First-principles data

1. In3Al4P4Sb3 in R3m: PET-OMat-S (machine-learned potential) shear modulus (Hill average) 20.82 GPa, Young's modulus (Hill average) 55.07 GPa, elastic constant C11 75.72 GPa, elastic constant C12 30.35 GPa, elastic constant C13 38.53 GPa, elastic constant C33 108.0 GPa
2. ScBS3 in C2/m: evGW0@r2SCAN calculated band gap 2.44 eV
3. ZrAu2 in I4/mmm: HSE06 volume 18.6 Å³/atom
4. ordered Hg0.75Zn0.25Se in R3m: Stillinger-Weber (force field) (remark: without LO-TO splitting) highest zone-center phonon 311 cm-1
5. CsZnAs in P63/mmc: PBEsol lowest optical phonon at the zone centre (negative if imaginary) 41.83 cm⁻¹
6. Al2TeSe4 in I4/m: PBEsol bulk modulus 24 GPa
7. Ta4CoSi in I422: HSE06 elastic constant C33 387.5 GPa, elastic constant C44 104.6 GPa, Poisson's ratio (Hill average) 0.307, longitudinal speed of sound in a polycrystal 5.129 km/s, transverse speed of sound in a polycrystal 2.707 km/s, elastic Debye temperature 360.2 K [experiment: Ta4CoSi (P4/mcc): Debye temperature = 346 K (polycrystal, calorimetric, heat capacity at 0.6-10 K)]
8. Li3HF2 in P-3m1: r2SCAN formation energy -2.26 eV/atom
9. ordered Cd0.6Hg0.4Se in I-4m2, uniaxial strain ∥ [100]: -2%: r2SCAN calculated band gap 0.21 eV
10. Rb2Mg2SbBi in P4mm: PBEsol hole mass (harmonic mean over directions) 0.435 m_e, shear modulus (Hill average) 13.14 GPa, Young's modulus (Hill average) 32.63 GPa, elastic constant C11 49.36 GPa, elastic constant C12 7.49 GPa
11. ordered Ga0.2Al0.8P0.6As0.4 in R3m: PBEsol electron effective mass 0.33 m_e
12. Rh5Ni in P4/mmm, [001] axis strained by +2%, remaining dimensions unchanged: r2SCAN (remark: without LO-TO splitting) highest zone-center phonon 237 cm-1
13. PbGe2Si7 in R3m: AM05 calculated band gap 0.00 eV
14. 1T-ZrTe2 in P-3m1, +4.5% uniaxial strain along [1-100], other dimensions held: r2SCAN+D3(BJ) (remark: without LO-TO splitting) highest zone-center phonon 207 cm-1
15. In3NPAs in Cm: PET-MAD-S 1.6 (machine-learned potential) highest zone-centre vibration of the computed cell 507.3 cm⁻¹
16. ScPdCu in Cmcm: HSE03 density of states within about 0.2 eV of the Fermi level 0.573 states/eV per atom